Simulation summary

[DFT (PBE)] rhombohedral KNbO3, -1.6% uniaxial deformation along [11-20] (remark: without LO-TO splitting): top optical phonon = 614 cm⁻¹ [experimental value: unstrained KNbO3 (R3m): highest zone-centre phonon = 600 cm⁻¹ (A1(TO) frequency)]